Computed values

| crystal | symmetry | case | observed | method | remark | result |
|---|---|---|---|---|---|---|
| CdZrO₃ | Pnma | pressurized to 20 GPa | - | PBEsol | - | V/N 11.4 Å³ per atom |
| Al₅SiTe₄ | I4/m | - | - | r²SCAN | - | theoretical bandgap 0.00 eV |
| Ag₂HgGeSe₂Te₂ | P1 | - | - | HSE06 | doubtful | theoretical bandgap 0.69 eV |
| VCrB₂ | Amm2 | biaxial ε∥ = +1.5%, (001) plane | - | PET-OMAD-S (machine-learned potential) | - | total energy per atom referenced to zero strain 7.006 meV/atom; mean in-plane stress (negative in compression) 8.534 GPa |
| SnO₂ | Pbca | - | SnO2 (P42/mnm): band gap = 3.6 eV (300 K, optical) | rSCAN | - | theoretical minimum direct band gap 1.995 eV |
| Hf₂TaS₂Se₄ | P3m1 | -0.8% [0001] uniaxial strain | - | HSE06 | - | DOS within ~0.2 eV of EF 0.207 states/eV per atom |
| Mn₃Ir₂PdNi₆ | Pmm2 | - | - | HSE06 | - | DOS within ~0.4 eV of EF 0.411 states/eV per atom; near-EF spin polarization -4.98 %; largest local magnetic moment (spin contribution) 4.186 Bohr magnetons |
| Y₂Ga₂Ti₂N | I4/mmm | - | - | r²SCAN | - | DOS within ~0.2 eV of EF 0.801 states/eV per atom |
| PtRhCo8 | P4/m | - | - | r²SCAN | - | DOS within ~0.2 eV of EF 0.882 states/eV per atom; near-EF spin polarization -63.22 %; largest local magnetic moment (spin contribution) 1.984 Bohr magnetons |
| AuRuNiSi₃ | Pm | - | - | PBEsol | - | mean bond length between the Au site and its 6 nearest neighbours 2.632 Å |
| Pb5GeO8 | P-1 | on the lattice of SnPb5O8 | - | HSE06 | - | theoretical bandgap 3.21 eV |
| Mg2HgBeTe4 | P3m1 | - | - | SevenNet-0 (machine-learned potential) | - | polycrystalline shear modulus in the Voigt-Reuss-Hill approximation 13.02 GPa; VRH-averaged elastic modulus E 35.32 GPa; elastic modulus C11 57.90 GPa; elastic modulus C12 33.31 GPa; elastic modulus C13 28.78 GPa; elastic modulus C33 74.06 GPa |
| V₁₀Si₆C | P-31m | - | - | r²SCAN | - | enthalpy of formation -0.69 eV/atom |
| InGaAsSb | P3m1 | - | - | SevenNet-l3i5 (machine-learned potential) | - | enthalpy of formation -0.21 eV/atom |
| Cd₃PbS₂Te₂ | R3m | - | - | HSE06 | - | electron band mass 0.22 mₑ |
| IrCu | Pm-3m | - | - | r²SCAN | - | elastic modulus C12 245.0 GPa; elastic modulus C44 179.8 GPa; largest local magnetic moment (spin contribution) 0.754 Bohr magnetons; Poisson's ratio νH in the Hill approximation 0.358 |
| MgLi₂SiS₄ | I-42m | - | - | HSE06+BSE | - | median optical transition energy 7.131 eV |
| CrSi | P213 | - | - | PBEsol | - | DOS within ~0.2 eV of EF 1.048 states/eV per atom |
| CuTlTe2 | P-4m2 | - | - | WC | - | V/N 31.6 Å³ per atom |
| Ag₂CuInS₄ | Fmm2 | - | - | N12 | doubtful: it includes the strain energy of another functional's geometry | energy relative to the ordered I-4 structure -0.676 meV/atom |
| C₁₆H₆S₆ | C2/c | pressurized to 1 GPa | - | HSE06+D3(BJ) | - | theoretical bandgap 2.02 eV |
| Ge₃N | Cmmm | - | - | rev-vdW-DF2 | without LO-TO splitting | highest Γ-point phonon frequency 2389 cm^-1 |
| TiCo2NiSi4 | Pm | - | - | SevenNet-0 (machine-learned potential) | without LO-TO splitting | highest Γ-point phonon frequency 417 cm^-1 |
| Ba4Sr3MgSi4 | Pm | - | - | PBEsol | - | V/N 32.6 Å³ per atom |